Q: What does r²SCAN give for AlInZn$_{4}$MgO$_{8}$ (Pm)?
A: The calculated energy gap is 1.66 eV.

Task: estimate the HSE result for BaTl$_{4}$Se$_{7}$ (Pmn2$_{1}$).
Answer: calculated energy gap 0.99 eV

Task: estimate the rev-vdW-DF2 result for LuTe$_{3}$ (lutetium tritelluride) (Cmcm).
Answer: calculated energy gap 0.00 eV

Q: What does r2SCANh give for LiN$_{3}$ (lithium azide) (C2/m)?
A: The calculated energy gap is 4.95 eV.

Q: What does HSE give for Y$_{3}$O$_{4}$I (P4/mmm)?
A: The calculated energy gap is 2.96 eV.

Task: estimate the HSEsol result for Ba8Hf3Zr5O24 (R-3m).
Answer: calculated energy gap 4.84 eV

Q: What does HSE give for Th$_{3}$PoO$_{8}$ (R$\bar{3}$m)?
A: The calculated energy gap is 4.87 eV.

Task: estimate the r2SCAN+rVV10 result for BaNiP$_{2}$O$_{7}$ (barium nickel pyrophosphate) (Pnma).
Answer: calculated energy gap 0.75 eV

Task: estimate the HSE result for SbAs$_{3}$O$_{6}$ (P2$_{1}$).
Answer: calculated energy gap 4.96 eV

Q: What does r²SCAN give for Co3Al3Si4 (Im-3m)?
A: The calculated energy gap is 0.00 eV.

Task: estimate the HSE result for ilmenite-type magnesium metagermanate.
Answer: calculated energy gap 5.94 eV
When MgGeO3 (Pbca) is measured, the optical gap is 5.68 eV (polycrystal, 295 K, diffuse reflectance).

Task: estimate the HSE06+D3 result for Sb4O2TeSeS2 (No. 8).
Answer: calculated energy gap 1.22 eV

Task: estimate the HSE result for SrLa$_{2}$O$_{6}$ (C2/m).
Answer: calculated energy gap 5.14 eV

Q: What does HSE give for ZrCoBi (F-43m)?
A: The calculated energy gap is 1.31 eV.

Q: What does HSE give for GaInSe$_{2}$ (R3m)?
A: The calculated energy gap is 1.27 eV.

Q: What does HSE give for ErOI (P4/nmm) (remark: 4f levels left out)?
A: The calculated energy gap is 4.34 eV.

Q: What does r2SCAN+rVV10 give for CuAuAs2Te2 (Cc)?
A: The calculated energy gap is 0.49 eV.

Task: estimate the HSE result for Na$_{2}$SbAsSeS$_{3}$ (P1).
Answer: calculated energy gap 1.65 eV

Q: What does DD-r2SCANH with spin-orbit coupling give for RaPbF6 (Cmme)?
A: The calculated energy gap is 6.75 eV.

Task: estimate the r2SCAN+rVV10 result for HgGeS (P2$_{1}$/m).
Answer: calculated energy gap 0.48 eV

Q: What does HSE give for Be$_{2}$SeS (I$\bar{4}$2d)?
A: The calculated energy gap is 3.69 eV.

Q: What does HSE give for SrPdO3 (Pnma)?
A: The calculated energy gap is 1.29 eV.

Task: estimate the HSE result for Be$_{2}$Ge$_{3}$O$_{8}$ (Pmn2$_{1}$).
Answer: calculated energy gap 4.04 eV

Task: estimate the HSE result for AgRbSe$_{2}$ (P4/mbm).
Answer: calculated energy gap 1.14 eV

Task: estimate the HSE result for KSc(CN2)2 (No. 60).
Answer: calculated energy gap 4.61 eV

Q: What does HSE give for Sr2Cu7O9 (P42/mmc)?
A: The calculated energy gap is 2.09 eV.

Q: What does HSE give for ZnCdO$_{2}$ (P3m1)?
A: The calculated energy gap is 1.25 eV.

Q: What does HSE give for CsAsTe (P-421c)?
A: The calculated energy gap is 2.35 eV.

Task: estimate the HSE result for WO$_{2}$ (tungsten dioxide) (Pmn2$_{1}$).
Answer: calculated energy gap 1.51 eV

Task: estimate the HSE06+D3 result for KZnInSbAs (Pnma).
Answer: calculated energy gap 0.46 eV

Task: estimate the r²SCAN result for VMnCdO$_{5}$ (Pbam).
Answer: calculated energy gap 0.89 eV

Task: estimate the vdW-DF3-opt2 result for Y$_{2}$Te$_{3}$ (yttrium(III) telluride) (Pnma) (treated as non-magnetic).
Answer: calculated energy gap 0.00 eV